Computed values

According to r²SCAN+U, VMgO2 [I41/amd, #141] has a cell volume per atom of 9.7 Å³ per atom.
According to r²SCAN+U, Mo2BeO4 [Fd-3m, #227] has a cell volume per atom of 10.8 Å³ per atom.
According to DFT-HSE06, orthorhombic LuLaO3 has a cell volume per atom of 14.7 Å³ per atom.
At the DFT-r2SCAN level, AlTlF6 [Fm-3m, #225] shows a cell volume per atom of 15.5 Å³ per atom.
At the BEEF-vdW level, InHg2Ag2AsSe6 [Cm, #8] shows a cell volume per atom of 29.6 Å³ per atom.
According to r²SCAN+rVV10, BiOCl [P4/ncc, #130] has a cell volume per atom of 20.8 Å³ per atom. In the lab, BiOCl (P4/nmm) shows a volume of 18.49 Å³/atom (293 K, diffraction).
At the DFT-r2SCAN level, In4Au6Ba [P-6, #174] shows a cell volume per atom of 22.4 Å³ per atom.
According to DFT-r2SCAN, Ga3Ir [P42/mnm, #136] has a cell volume per atom of 17.6 Å³ per atom.